DFT results

According to PET-OMat-S (machine-learned potential), CdCu4O5 [Cm] has a shear modulus (VRH average) of 15.65 GPa and a Young's modulus (Voigt–Reuss–Hill average) of 44.52 GPa.

According to MACE-MPA-0 (machine-learned potential), BaPbHf2O6 [Pmm2] has a shear modulus (VRH average) of 79.05 GPa, a Young's modulus (Voigt–Reuss–Hill average) of 202.3 GPa, a Poisson's ratio (Hill) of 0.279, a polycrystalline longitudinal elastic wave velocity v_l of 5.365 km/s, a speed of sound (shear waves, polycrystal) of 2.968 km/s and an elastic-constant Debye temperature T_D of 401.4 K.

At the MACE-MPA-0 (machine-learned potential) level, In6P5As [P3m1] shows a shear modulus (VRH average) of 26.97 GPa, a Young's modulus (Voigt–Reuss–Hill average) of 71.21 GPa, a second-order elastic constant C11 of 108.8 GPa, a second-order elastic constant C12 of 48.08 GPa, a second-order elastic constant C13 of 41.03 GPa and a second-order elastic constant C33 of 115.8 GPa.

At the PET-MAD-S 1.6 (machine-learned potential) level, cubic rubidium lead triiodide [Pm-3m] shows a shear modulus (VRH average) of 6.55 GPa, a Young's modulus (Voigt–Reuss–Hill average) of 17.38 GPa, a second-order elastic constant C11 of 38.91 GPa, a second-order elastic constant C12 of 5.52 GPa, a second-order elastic constant C44 of 3.09 GPa and a Poisson's ratio (Hill) of 0.326.

At the PET-MAD-S 1.6 (machine-learned potential) level, YSc2GaN4 [R3m] shows a shear modulus (VRH average) of 105.8 GPa, a Young's modulus (Voigt–Reuss–Hill average) of 267.5 GPa, a second-order elastic constant C11 of 362.8 GPa, a second-order elastic constant C12 of 124.1 GPa, a second-order elastic constant C13 of 83.97 GPa and a second-order elastic constant C33 of 389.5 GPa.

At the MACE-MPA-0 (machine-learned potential) level, Ca2YInSe5 [Cmc2_1] shows a shear modulus (VRH average) of 17.59 GPa, a Young's modulus (Voigt–Reuss–Hill average) of 45.47 GPa, a Poisson's ratio (Hill) of 0.292, a polycrystalline longitudinal elastic wave velocity v_l of 3.568 km/s, a speed of sound (shear waves, polycrystal) of 1.934 km/s and an elastic-constant Debye temperature T_D of 215.2 K.

In the lab, Sn (I41/amd) shows a shear modulus of 20.8 GPa (polycrystal, rolled) and a Young's modulus of 50 GPa. According to GGA-PBEsol, hexagonal diamond elemental tin [P6_3/mmc] has a shear modulus (VRH average) of 23.22 GPa, a Young's modulus (Voigt–Reuss–Hill average) of 59.06 GPa, a second-order elastic constant C11 of 77.15 GPa, a second-order elastic constant C12 of 30.02 GPa, a second-order elastic constant C13 of 20.73 GPa and a second-order elastic constant C33 of 90.34 GPa.

At the GFN1-xTB (tight binding) level, ordered AlP0.8As0.2 [I-4m2] shows a shear modulus (VRH average) of 36.15 GPa, a Young's modulus (Voigt–Reuss–Hill average) of 92.35 GPa, a second-order elastic constant C11 of 125.2 GPa, a second-order elastic constant C12 of 28.80 GPa, a second-order elastic constant C13 of 53.37 GPa and a second-order elastic constant C33 of 100.7 GPa.